Calculated properties

[HSE06] BaRh2Zn (11-20) [No. 166], 11.1 Å thick film: calculated band gap = 0.00 eV
[PBEsol] Pd5Au (100) [No. 12], 9.0 Å thick film: surface energy = 1.57 J/m²
[PET-OMat-S (machine-learned potential)] copper zinc germanium selenide [No. 42]: volume = 22.5 Å³ per atom [measured: Cu2ZnGeSe4 (I-42m): volume = 21.73 Å³/atom (diffraction)]
[PET-OMat-S (machine-learned potential)] Co2Ni (100) [No. 139], 3.7 Å thick film: surface energy = 2.49 J/m²
[HSE06] LaBrI2 (001) [No. 11], 7.5 Å thick film: calculated smallest direct gap = 3.849 eV
[HSEsol] La2ScTiO6 [P21/c], (010) surface, 5.7 Å film (remark: doubtful: the result may have an error that comes from the set-up or the analysis): largest spin moment on one atom = 0.588 μB
[HSE06] rutile molybdenum dioxide (110) [No. 136], 10.4 Å thick film (remark: doubtful: it includes the strain energy of another functional's geometry): surface energy = 1.59 J/m²
[r2SCAN] ordered Cd0.125Hg0.125Zn0.75Te0.125Se0.875 [No. 8]: mean distance from Te to its 4 nearest neighbours = 2.606 Å, mean distance from Se to its 4 nearest neighbours = 2.526 Å
[r2SCAN] SrRh2Bi2 (100) [No. 11], 9.6 Å thick film: mean distance to the nearest neighbour = 2.752 Å, distance between the film's outermost nuclei = 7.746 Å, shortest distance between two atoms = 2.604 Å
[MACE-MPA-0 (machine-learned potential)] TiPt7 [No. 139]: bulk modulus = 250 GPa
[HSEsol] Sc2Pd3Al (10-10) [No. 164], 3.9 Å thick film (remark: doubtful: it includes the strain energy of another functional's geometry): surface energy = 1.65 J/m²
[PBEsol+SOC] arsenic triselenide [No. 12], manganese atom occupying an arsenic lattice site (6-fold site), 1 of 12 replaced: net spin moment of the cell = 3.997 μB, largest spin moment on one atom = 3.586 μB, largest orbital moment on one atom, in size = 0.026 μB
[AM05] AuCu6Sn5 [No. 187], neutral tin interstitial, 36 atoms/cell: density of states within about 0.4 eV of the Fermi level = 0.333 states/eV per atom
[optB88-vdW] Ag3SnSb [P21/m]: density of states within about 0.4 eV of the Fermi level = 0.373 states/eV per atom
[r2SCAN] CaMg14Hf [P-6m2], neutral Mg vacancy (next to 12 Mg), 32-atom cell: density of states within about 0.4 eV of the Fermi level = 0.528 states/eV per atom
[r2SCAN] HfNiGe [Pnma], (010) surface, 9.6 Å film: density of states within about 0.2 eV of the Fermi level = 0.631 states/eV per atom